CmNiSnH$_2$ in P6$_3$/mmc | the free ion's multiplets | effective magnetic moment of the free f ion at 300 K: 7.7 Bohr magnetons
Fe$_2$Ba$_3$O$_5$F$_2$ in I4/mmm | r2SCAN meta-GGA | theoretical density: 5.78 g/cm³ | atomization energy per atom: 5.36 eV per atom
FeMnLaO$_6$ in P312 | r2SCAN+U | ΔH$_f$: -2.17 eV per atom
Co$_2$FeTi in Fm-3m | r2SCAN meta-GGA | maximum local magnetic moment: 3.17 Bohr magnetons | J$_s$: 1.35 T | absolute spin polarisation at the Fermi level: 56 % | energy by which FM order is favored over the best competing order: 168 meV per magnetic atom
LaMnSiF in P4/nmm | r2SCAN meta-GGA | maximum local magnetic moment: 3.62 Bohr magnetons | J$_s$: 0.00 T | absolute spin polarisation at the Fermi level: 0.0 % | energy by which FM order is favored over the best competing order: -268 meV per magnetic atom
Al$_2$BaO$_4$ in I-4 | r2SCAN meta-GGA | net magnetic moment μ: 0.00 Bohr magnetons per atom
NiCrO3 in R32 | r2SCAN+U | theoretical density: 5.54 g/cm³ | energy above the lowest-energy combination of other phases: 60 meV/atom | total density of states (TDOS) at E$_F$: 0.31 per eV per atom
SrZn(CO3)2 in P-4n2 | DFT-LDA | calculated E$_{gap}$: 3.67 eV
AlBeMn$_2$ in Fm-3m | r2SCAN meta-GGA | maximum local magnetic moment: 3.22 Bohr magnetons | J$_s$: 1.49 T | absolute spin polarisation at the Fermi level: 10 % | energy by which FM order is favored over the best competing order: 26 meV per magnetic atom
CoBe$_2$S$_3$ in I-4m2 | r2SCAN meta-GGA | net magnetic moment μ: 0.00 Bohr magnetons per atom
GaBaON in P2$_1$, spin polarisation off | r2SCAN meta-GGA | theoretical density: 5.92 g/cm³ | atomization energy per atom: 4.65 eV per atom
Ni$_2$Cu$_3$La$_2$O$_8$ in I4/mmm | r2SCAN meta-GGA | lattice mismatch strain on Fe(001) (best symmetry-preserving match): 0.4 % | minimum matching area on Fe(001) within 2% lattice mismatch: 16 Å² | lattice mismatch strain with Fe(001) for the best simple match that retains symmetry: 0.4 % | in-plane strain for the best simple epitaxial match to the iron (001) substrate: 0.4 %
VCrO$_3$ in R-3 | r2SCAN+U | calculated E$_{gap}$: 1.21 eV
Co$_2$KSe$_2$ in I4/mmm | r2SCAN meta-GGA | lattice mismatch strain on Fe(001) (best symmetry-preserving match): 6.6 % | minimum matching area on Fe(001) within 2% lattice mismatch: 74 Å² | in-plane strain for the best simple epitaxial match to the iron (001) substrate: 6.6 %
FeNaO$_2$ in I-42d, element: Fe | PBEsol+U+V (U and V by linear response) | PBEsol+U+V band gap: 3.15 eV
Al$_7$Co$_6$Mn$_7$ in P4/mmm | r2SCAN meta-GGA | average volume per atom: 12.3 Å^3/atom
CoKO$_2$ in I-42d | r2SCAN meta-GGA | ΔH$_f$: -1.46 eV per atom
SrO$_2$H$_2$ in Pnma | HSE06 hybrid DFT | calculated minimum direct band gap: 6.08 eV
CoRbO$_2$ in I-42d | r2SCAN meta-GGA | theoretical density: 4.61 g/cm³ | energy above the lowest-energy combination of other phases: 12 meV/atom | atomization energy per atom: 4.22 eV per atom [measured: CoRbO2 (orthorhombic, Pbca): density = 4.46 g/cm³ (powder, directly measured, not X-ray density)]
Fe$_2$Ba$_2$O$_5$ in P4/mmm | r2SCAN meta-GGA | maximum local magnetic moment: 3.55 Bohr magnetons | J$_s$: 0.00 T | energy by which FM order is favored over the best competing order: -343.6 meV per magnetic atom [measured: BaFeO2.5 (monoclinic vacancy-ordered perovskite, P21/c): ordered moment = 4.2 μB (for Fe, 300 K, neutron powder diffraction)]
YMnAsO in P4/nmm | r2SCAN+rVV10 | lattice mismatch strain with Fe(001) for the best simple match that retains symmetry: 2.4 %
tetragonal HfSrO$_3$ | r2SCAN meta-GGA | theoretical density: 7.63 g/cm³ | energy above the lowest-energy combination of other phases: 7 meV/atom | atomization energy per atom: 6.98 eV per atom [measured: HfSrO3 (perovskite): density = 7.74 g/cm³ (from unit-cell volume)]
CoBaS$_2$ in Pmmn | r2SCAN meta-GGA | maximum local magnetic moment: 2.14 Bohr magnetons | J$_s$: 0.00 T | energy by which FM order is favored over the best competing order: -107 meV per magnetic atom [measured: CoBaS2 (P4/nmm): ordered moment = 3 μB (for Co, roughly, by neutron diffraction, on a powder)]
MnNiAs in P42/mmc | r2SCAN meta-GGA | theoretical density: 7.00 g/cm³ | atomization energy per atom: 3.83 eV per atom | total density of states (TDOS) at E$_F$: 0.474 per eV per atom
RbFe2F7 in I4/mmm | r2SCAN+U | calculated minimum direct band gap: 3.65 eV
Co$_{15}$La$_2$Br$_2$ in P-3 | r2SCAN meta-GGA | average volume per atom: 16.7 Å^3/atom
B2 FeTi | r2SCAN meta-GGA | ΔH$_f$: -0.23 eV per atom [measured: formation enthalpy = -45 kJ/mol, or -0.233 eV per atom (at 298 K, by solution calorimetry)]
Co$_2$KS$_2$ in I4/mmm | r2SCAN meta-GGA (remark: the magnetic order is undecided) | net magnetic moment μ: 0.00 Bohr magnetons per atom
MnCs$_2$Cl$_6$ in Fm-3m | r2SCAN+U+rVV10 | net magnetic moment μ: 0.00 Bohr magnetons per atom
cubic perovskite MnKCl$_3$ | r2SCAN+U | maximum local magnetic moment: 4.45 Bohr magnetons | J$_s$: 0.00 T | energy by which FM order is favored over the best competing order: -44 meV per magnetic atom [measured: MnKCl3 (β, Pnma): ordered moment = 3.78 μB (for Mn, spiral magnetic structure)]
MnO in I-4m2 | r2SCAN meta-GGA | net magnetic moment μ: 0.00 Bohr magnetons per atom
pyrochlore FeF$_3$ | r2SCAN+U | maximum local magnetic moment: 4.10 Bohr magnetons | J$_s$: 0.00 T | energy by which FM order is favored over the best competing order: -84 meV per magnetic atom [measured: ordered moment = 3.32 μB (pyrochlore, for Fe, neutron diffraction); FeF3 (R-3c): saturation magnetisation = 0.004 T (300 K, weak net moment of antiferromagnet)]